r²SCAN gives Ti2Co3Al3 in P-4m2 a density of states within about 0.2 eV of the Fermi level of 0.902 states/eV per atom.
PBE0@PBE predicts that orthorhombic NbKO3 (+3% shear strain between [001] and [010]) has a calculated smallest direct gap of 5.434 eV.
GGA-PBEsol gives Pt3FeZr2 in R-3m a spin polarisation near the Fermi level of -41.68 % and a largest spin moment on one atom of 2.318 μB.
B3LYP predicts that ordered Sc0.5Ga0.5N in R-3m has a calculated band gap of 3.11 eV.
PBE+D3(BJ) gives ordered In0.5Ga0.5Se0.5Te0.5 in R3m a lowest optical phonon at the zone centre (negative if imaginary) of 41.92 cm⁻¹.
GGA-PBE predicts that a sheet of ordered Zr0.5Ti0.5SeTe (+1.5% biaxial strain in its plane) (remark: doubtful) has an energy relative to the unstrained cell of 3.933 meV/atom.
rVV10 gives SnPtSe4 in P-3m1 (-1% biaxial strain in the (0001) plane) a strain normal to the (0001) plane of 1.662 %.
Experiment gives SiO2 (P3221) a shear modulus of 44.1 GPa (single crystal, Hill average of measured single-crystal constants). Experiment gives SiO2 (quartz, P3121) a Young's modulus of 76 GPa (single crystal, whisker, tensile along whisker axis). MACE-MPA-0+D3(BJ) (machine-learned potential) gives SiO2 in Fd-3m a shear modulus (Hill average) of 54.46 GPa, a Young's modulus (Hill average) of 145.5 GPa, an elastic constant C11 of 187.4 GPa, an elastic constant C12 of 128.4 GPa and an elastic constant C44 of 82.07 GPa.